Q: What does r2SCAN give for strontium tin nitride (SrSnN2) (No. 122)?
A: The ρ is 5.72 g/cm3, the energy relative to competing phases is 0 meV atom⁻¹ and the cohesive energy is 4.15 eV atom⁻¹.

Task: estimate the r2SCAN result for the (301) surface of MnFe2B (Pnma).
Answer: surface energy per unit area 2.52 J m-2

Q: What does r2SCAN give for B2 Mn6 Si1 (No. 71)?
A: The enthalpy of formation is -0.24 eV atom⁻¹.

Task: estimate the r2SCAN result for vanadium boride (V4B11) (No. 191).
Answer: mean atomic volume 7.5 Å³/atom

Task: estimate the r2SCAN+rVV10 result for Al3 As1 Ga1 Sb3 (No. 31).
Answer: mean atomic volume 27.3 Å³/atom

Task: estimate the LDA result for Ti2GaGe (P4/mmm).
Answer: shear modulus G 57 GPa and Young's modulus E 151 GPa

Q: What does RPBE give for scandium zirconium nitride (Sc4ZrN5) (No. 65)?
A: The RPBE adsorption energy of H is 0.27 eV.

Task: estimate the LDA result for C8 Hf15 Mg1 N8 (No. 1).
Answer: mean atomic volume 11.5 Å³/atom

Task: estimate the an optimally tuned hybrid (PBE-based) result for tetragonal terbium digermanate (remark: 4f levels left out).
Answer: calculated band gap indirectness (E_dir − E_g) from the optimally tuned hybrid 0.00 eV, tuned amount of Fock exchange in the short range 29.1 % and mean-square spread of the Wannier orbital chosen for optimal tuning 1.05 Å²

Q: What does r2SCAN give for Ba2 N1 O7 Ti4 (No. 139)?
A: The B_0 is 155 GPa.

Q: What does r2SCAN give for the (120) facet of Zr-V-Ir compound ZrVIr (No. 38)?
A: The surface energy per unit area is 2.64 J m-2.

Q: What does r2SCAN give for rutile germanium oxide?
A: The r2SCAN-calculated ε_inf is 4.01.
Experimentally, GeO2 (P42/mnm) has an electronic permittivity of 4.1 (in the basal plane).

Q: What does PBEsol give for potassium platinum phosphide (K2Pt8P) (No. 38)?
A: The B_0 is 155 GPa.

Q: What does r2SCAN give for scandium tantalum lead boride (Sc3Ta2Pb2B8) (No. 47)?
A: The B_0 is 128 GPa.

Q: What does PBEsol give for Ba10La2Cu3O6N6 (Immm)?
A: The enthalpy of formation is -1.52 eV atom⁻¹.

Q: What does r2SCAN+U give for ZnCr2O4 (Fd-3m)?
A: The ρ is 5.36 g/cm3 and the energy relative to competing phases is -66 meV atom⁻¹.
In experiments on ZnCr2O4 (Fd-3m), the density is 5.29 g/cm³ (298 K).

Q: What does r2SCAN give for rubidium orthoborate (Rb3BO3) (No. 14)?
A: The mean atomic volume is 19.2 Å³/atom.

Task: estimate the r2SCAN+rVV10 result for thallium scandium sulfide (TlScS2) (No. 166).
Answer: calculated bandgap energy 1.01 eV
As measured, TlScS2 (P63/mmc) has a band gap of 1.51 eV (optical).

Q: What does r2SCAN give for a neutral Sc vacancy in ScH2I (P21/c) (Sc-rich)?
A: The E_f is 5.17 eV.

Q: What does r2SCAN+rVV10 give for Ca2MgTe3 (C2/m)?
A: The shear modulus G is 28 GPa and the Young's modulus E is 69 GPa.

Task: estimate the HSE06 result for copper gallium tin sulfide (CuGaSnS4) (No. 82).
Answer: enthalpy of formation -0.57 eV atom⁻¹

Q: What does r2SCAN+rVV10 give for boron monoarsenide (BAs) (No. 166)?
A: The enthalpy of formation is -0.06 eV atom⁻¹.

Q: What does r2SCAN give for the (100) Be1 Ge1 N4 Si1 Zn1 surface (No. 7)?
A: The surface energy per unit area is 2.16 J m-2.

Task: estimate the r2SCAN+rVV10 result for NaDyO2 (I41/amd).
Answer: mean atomic volume 13.3 Å³/atom

Q: What does r2SCAN+U+rVV10 give for the (100) surface of Cu5TaO6 (C2/m)?
A: The surface energy per unit area is 0.77 J m-2.

Task: estimate the r2SCAN result for the Ca-Ni-Pt compound CaNi5Pt42 (No. 12).
Answer: enthalpy of formation -0.09 eV atom⁻¹

Q: What does r2SCAN give for the Mn-Fe-Rh compound MnFeRh2 (No. 225)?
A: The ρ is 9.55 g/cm3, the cohesive energy is 5.06 eV atom⁻¹ and the DOS at the Fermi level is 0.288 per eV per atom.

Task: estimate the r2SCAN result for Hf2Ge3Si (Amm2).
Answer: enthalpy of formation -0.49 eV atom⁻¹

Q: What does r2SCAN give for iron cobalt germanide (Fe6CoGe) (No. 123)?
A: The maximum magnetic moment on an individual atom is 2.79 Bohr magnetons, the saturation magnetization is 2.18 T, the magnitude of the spin polarization at the Fermi level is 43 % and the energy of the lowest non-ferromagnetic order relative to the ferromagnetic state is 74 meV per magnetic atom.

Task: estimate the r2SCAN result for Bi7 I1 La7 O32 Y1 (No. 1).
Answer: shear modulus G 43 GPa and Young's modulus E 116 GPa

Q: What does r2SCAN give for platinum hafnium nitride (Pt2Hf5N4) (No. 166)?
A: The enthalpy of formation is -1.56 eV atom⁻¹.

Task: estimate the r2SCAN+rVV10 result for CaSc2HfTe6 (C2/m).
Answer: magnetic moment per atom 0.00 Bohr magnetons per atom